Simulation summary

Boltzmann equation in r²SCAN run on CrIn3Mg2S8 (No. 166) (remark: without scattering by spins) finished: κL anisotropy (max/min) at 300 K from the r²SCAN phonon BTE = 1.02, 300 K lattice thermal conductivity (LTC) in the lowest-κ direction from r2SCAN Boltzmann transport calculations = 7.24 W/mK, mean phonon thermal conductivity at 300 K calculated with the r2SCAN functional = 7.3 W/mK
HSE06 run on Ca3Ti2O7 (Cmc21) finished: a-axis lattice thermal conductivity at 300 K (BTE, HSE06) = 3.28 W/mK, lattice contribution to the thermal conductivity along b at 300 K (Boltzmann transport, HSE06 hybrid functional) = 3.58 W/mK, lattice thermal conductivity along the c axis at 300 K (BTE, HSE06) = 3.59 W/mK, phonon mean free path at which the normalized cumulative κL reaches 0.5 (BTE with HSE06, T = 300 K) = 16.8 nm, mean phonon thermal conductivity κph at 300 K for isotopically pure material (Boltzmann transport, HSE06) = 3.49 W/mK, τ_4ph⁻¹/τ_tot⁻¹ for heat-carrying phonons at T = 300 K (HSE06, Boltzmann equation) = 8.6 %
r2SCAN run on PtMo5Nb6 (No. 71) finished: calculated E_gap = 0.00 eV
r2SCAN run on Al2CuAgSe4 (No. 82) finished: formation energy from the elements = -0.74 eV/atom
r2SCAN run on Co4ThLa (No. 160) finished: volume = 16.4 Å3/atom
r2SCAN run on Y2Ge2O7 (No. 11) finished: K0 = 102 GPa
r2SCAN run on MgCd4O5 (I-4) finished: magnetization M = 0.00 μ_B/atom
r²SCAN, of the electrons alone, at long wavelengths run on GaAg2NaF6 (No. 14) finished: refraction index = 1.589, n_max − n_min = 0.007
r2SCAN run on Mg4CdSe5 (Cmc21) finished: volume = 26.7 Å3/atom
PBEsol run on Heusler InCu2Ho finished: formation energy from the elements = -0.35 eV/atom
r2SCAN run on Sc2SiTe (R-3m) finished: crystallographic density Dx = 4.40 g/cm³, signed distance to the hull of all other phases (positive above) = 45 meV per atom, atomization energy per atom = 4.81 eV/atom, density of states at the Fermi level = 0.15 per eV per atom
r2SCAN run on BaPd2Sn (Pmmn) finished: ratio of the second-largest to the largest principal plasma energy = 0.86, solar absorptivity of a planar surface = 43 %, visible light transmittance of a film 200 nm thick = 0.00 %, plasmonic figure of merit −ε′/ε″ at 555 nm = 0.34, power reflection coefficient at 555 nm = 54 %, difference in reflectivity between polarization directions at a wavelength of 555 nm = 13 points
r2SCAN run on PbHf3O (No. 63) finished: volume = 18.1 Å3/atom
Boltzmann equation in r²SCAN run on SnZnCu2SeS3 (No. 8) finished: fraction of the phonon thermal conductivity carried by interband tunneling at 300 K (r2SCAN BTE) = 1.46 %, r2SCAN anisotropy ratio (max/min) of the lattice thermal conductivity κL at 300 K = 1.2, lowest directional κL at 300 K (r2SCAN) = 7.35 W/mK, mode-averaged phonon linewidth normalized by frequency at 300 K with the r2SCAN meta-GGA = 2.4 %, lattice thermal conductivity (κxx + κyy + κzz)/3 at 300 K (r2SCAN, BTE) = 7.92 W/mK
HSE06 run on GePN3 (No. 4) finished: calculated E_gap = 5.48 eV
r2SCAN run on CoNiS4 (No. 14) finished: magnetization M = 0.17 μ_B/atom
HSE06 run on Nd2Si2O7 (No. 12) finished: a-axis lattice thermal conductivity at 300 K (BTE, HSE06) = 8.12 W/mK, lattice contribution to the thermal conductivity along b at 300 K (Boltzmann transport, HSE06 hybrid functional) = 4.04 W/mK, lattice thermal conductivity along the c axis at 300 K (BTE, HSE06) = 5.80 W/mK, phonon mean free path at which the normalized cumulative κL reaches 0.5 (BTE with HSE06, T = 300 K) = 21.8 nm, mean phonon thermal conductivity κph at 300 K for isotopically pure material (Boltzmann transport, HSE06) = 6.03 W/mK, τ_4ph⁻¹/τ_tot⁻¹ for heat-carrying phonons at T = 300 K (HSE06, Boltzmann equation) = 14.4 %; vs experiment: Nd2Si2O7 (P41): thermal conductivity 1.2 W/(m K) (polycrystal, 295 K, steady-state thermoreflectance)
r²SCAN's bands fitted to HSE06's (with spin-orbit coupling) run on Ag2SnCl6 (Pnnm), temperature: 900, bands: hse06, carriers: holes, doping: 19 finished: bandgap of the input band structure (HSE06 with SOC) = 2.83 eV
r²SCAN+rVV10 run on Ti3TeS5 (No. 156) finished: ratio of the second-largest to the largest principal plasma energy = 1, solar absorptivity of a planar surface = 60 %
r2SCAN run on Lu2Co3B6 (Cmmm) finished: crystallographic density Dx = 8.92 g/cm³, signed distance to the hull of all other phases (positive above) = 36 meV per atom, atomization energy per atom = 5.97 eV/atom, density of states at the Fermi level = 0.16 per eV per atom
r²SCAN+rVV10 run on chalcopyrite SnMgP2(001) slab finished: specific surface energy = 0.98 J/m2
r²SCANh run on TiMgN2 (No. 166) (remark: without LO-TO splitting) finished: ω_max(Γ) = 710 1/cm
r2SCAN run on AlMg2AsN4(110) slab (No. 31) finished: specific surface energy = 1.60 J/m2
r²SCAN+rVV10 run on cubic Mg3P2 finished: crystallographic density Dx = 2.08 g/cm³, signed distance to the hull of all other phases (positive above) = -207 meV per atom, atomization energy per atom = 3.32 eV/atom; vs experiment: density 2.055 g/cm³